DFT results

Within PET-OMat-S (machine-learned potential), AuCu3Cl4 (No. 139) is found to have a lowest zone-center optical phonon frequency (negative if imaginary) of -71.56 cm⁻¹. barium ferroniobate (No. 123) was studied in LDA+U (remark: not the ground state; doubtful), where its volume per atom equals 13.1 Å³/atom. Within PW91, SrCaZr2O6 (P4/mmm) (remark: doubtful) is found to have a hole eff. mass (directional harmonic avg.) of 1.297 m_e. Within MACE-MPA-0+D3(BJ) (machine-learned potential), rock-salt barium monoselenide (No. 225) is found to have a longitudinal wave velocity of the polycrystalline aggregate of 3.914 km/s, a transverse sound velocity v_t of the polycrystalline aggregate of 2.224 km/s and a θ_D from elastic constants of 223.0 K. Sn5SSe5Te4 (P3m1) was studied in LDA (remark: doubtful: the average over energy may be far from the value at the Fermi level itself, and can even change the other way), where its near-Fermi-level density of states (DOS, window half-width ≈ 0.4 eV) equals 0.412 states/eV per atom. Within LDA, Hg10SrBa (No. 191) is found to have a near-Fermi-level density of states (DOS, window half-width ≈ 0.4 eV) of 0.423 states/eV per atom. Al2Ga2GeO8 (No. 12) (under uniaxial strain of +1.2% in the [001] direction) was studied in PBE, where its maximum first-shell bond length around oxygen equals 1.968 Å and its mean ε_trans equals -0.340 %. sodium lanthanum titanate (No. 123) was studied in PBE (remark: doubtful: it includes the strain energy of another functional's geometry), where its E_f equals -3.01 eV/atom. dichromium pentafluoride (No. 15) (moments aligned ferromagnetically) was studied in PBE, where its E_f equals -2.46 eV/atom. Within PET-OMat-S+D3(BJ) (machine-learned potential), ZrHfSi2O8 (No. 119) (under uniaxial strain of +2% in the [001] direction) is found to have a volume per atom of 11.0 Å³/atom. Within PBEsol, HgPtO2 (No. 14) (under uniaxial strain of +1% in the [010] direction) is found to have a volume per atom of 14.9 Å³/atom. PtNiSi2 (Pmc21) (-0.75% biaxial strain in the (001) plane) was studied in RPBE, where its total density of states (TDOS) at E_F equals 0.234 states/eV per atom. Zn7HgSe4S4 (No. 6) ((001) biaxial strain, ε = +2%) was studied in PBE, where its maximum first-shell bond length around selenium equals 2.670 Å and its ε_⊥ (normal to the (001) plane) equals -1.200 %. NbBiLi2O6 (No. 148) ((0001) biaxial strain, ε = +1%) was studied in GW (G₀W₀@PBE), where its computed energy gap equals 2.17 eV. A sheet of TiCdCl6 was studied in PBEsol, where its valence band maximum below the vacuum level equals 7.76 eV. lead zirconate titanate 50/50 (No. 38) was studied in SevenNet-l3i5 (machine-learned potential), where its volume per atom equals 14.4 Å³/atom. Within vdW-DF2, AlGaIn2P4 (No. 160) (under uniaxial strain of +1.2% in the [11-20] direction) is found to have a computed energy gap of 0.72 eV. Experiment gives unstrained Al0.25Ga0.25In0.5P (alloy, F-43m) a band gap of 2.25 eV (disordered alloy, at direct-indirect crossover composition). MnCo2Fe3 (No. 164) was studied in PBEsol, where its net spin moment equals 2.11 Bohr magnetons per atom. Within PBEsol, AuCu2Ag (No. 156) ((10-10) biaxial strain, ε = -2.4%) is found to have a near-Fermi-level density of states (DOS, window half-width ≈ 0.2 eV) of 0.290 states/eV per atom and a mean magnitude of the group velocity on the Fermi surface of 11.18 10⁵ m/s. 1T-tantalum(IV) selenide ((0001) biaxial strain, ε = -1.5%) was studied in PBE+D3(BJ), where its computed energy gap equals 0.00 eV. In experiments on unstrained TaSe2 (P63/mmc), the band gap is 0 eV (a metal, no gap). Within PET-OMat-S (machine-learned potential), V5B2Si (I4/mcm) is found to have an E_f of -0.69 eV/atom. A sheet of lead monoselenide (with the lattice vectors of SnSe) was studied in PBE, where its computed min. direct gap equals 1.175 eV. Within PBEsol+U, V2LaLiO7 (No. 119) (under uniaxial strain of +1% in the [110] direction) is found to have an electron effective mass of 0.51 m_e. 2H-copper indium oxide was studied in PBE+D3(BJ), where its volume per atom equals 14.0 Å³/atom. As measured, CuInO2 (R-3m) has a volume of 13.60 Å³/atom (diffraction). Within PET-MAD-S 1.6 (machine-learned potential), Ti4CN3 (No. 12) is found to have a Voigt–Reuss–Hill shear modulus of 164.1 GPa and a VRH-averaged elastic modulus E of 405.3 GPa. carbon (No. 166) ((0001) biaxial strain, ε = -2%) was studied in LDA, where its energy relative to the unstrained structure equals 29.72 meV/atom and its mean biaxial stress (tension positive) equals -28.01 GPa. ZnMgTe2 (No. 156) ((11-20) biaxial strain, ε = +3%) was studied in RPBE, where its energy relative to the unstrained structure equals 11.52 meV/atom and its mean biaxial stress (tension positive) equals 1.848 GPa. TiNb2TaO8 (Pm) (+3.6% biaxial strain in the (010) plane) was studied in PBE, where its near-Fermi-level density of states (DOS, window half-width ≈ 0.4 eV) equals 0.434 states/eV per atom, its mean biaxial stress (tension positive) equals 9.638 GPa and its spin polarization near E_F equals 5.13 %. A sheet of MoWS4 (biaxially strained in plane by +1%) was studied in r2SCAN, where its electron effective mass equals 0.35 m_e. Within PBE, indium monoiodide (No. 63) (at 1.5 GPa) is found to have a computed energy gap of 0.91 eV. CoPdCu (P-3m1) was studied in PBE, where its net spin moment equals 0.63 Bohr magnetons per atom. Within PBE+D3(BJ), W4SSe7 (No. 156) (under uniaxial strain of +2.4% in the [1-100] direction) is found to have a computed min. direct gap of 0.998 eV.